{"compound": "antifluorite diberyllium carbide", "method": "revPBE", "bulk modulus K [GPa]": 195}
{"compound": "orthorhombic barium sulphate", "space_group": "Pnma", "method": "revPBE+D3", "atomic volume [Å3/atom]": 14.8, "experimental value": "volume 14.46 Å³/atom (diffraction)"}
{"compound": "BaCuTeF", "space_group": "P4/nmm", "method": "GGA-PBEsol", "atomic volume [Å3/atom]": 22.1}
{"compound": "L21 Pd2ZrAl", "method": "DFT-LDA", "atomic volume [Å3/atom]": 15.9}
{"compound": "orthorhombic Cr3B4", "space_group": "Immm", "system": "based on the r2SCAN crystal structure", "method": "RPA", "enthalpy of formation [eV per atom]": -0.41, "experimental value": "formation enthalpy -281.2 kJ/mol (orthorhombic, 298 K)"}
{"compound": "half-Heusler HfCoSb", "method": "optB88-vdW", "enthalpy of formation [eV per atom]": -0.69}
{"compound": "L12 trinickel aluminide", "method": "GGA-PBE", "v_L [km s⁻¹]": 6.35, "S-wave velocity V_S [km s⁻¹]": 3.44, "Θ_D [K]": 499, "experimental value": "Debye temperature 467 K (Cu3Au type, calorimetric, from fit at 10 to 15 K)"}
{"compound": "cubic ErPdSb", "space_group": "F-43m", "method": "r2SCAN+rVV10, corrected for spin-orbit coupling", "remark": "4f levels left out", "calculated smallest direct gap [eV]": 1.02}
{"compound": "monoclinic gadolinium calcium oxoborate", "space_group": "Cm", "method": "vdW-DF3-opt2", "atomic volume [Å3/atom]": 12.4, "experimental value": "volume 12.49 Å³/atom (diffraction)"}
{"compound": "GdNi", "space_group": "Cmcm", "method": "r2SCAN+rVV10", "enthalpy of formation [eV per atom]": -0.31, "experimental value": "formation enthalpy -60.6 kJ/mol, or -0.314 eV/atom (powder, direct synthesis calorimetry)"}
{"compound": "Na2In2GeSe6", "space_group": "Cc", "system": "on the r2SCAN+rVV10 structure", "method": "HSE", "calculated band gap [eV]": 2.41, "experimental value": "band gap 2.47 eV (monoclinic)"}
{"compound": "monoclinic KInSe2", "space_group": "C2/c", "method": "GGA-PBEsol", "enthalpy of formation [eV per atom]": -0.88}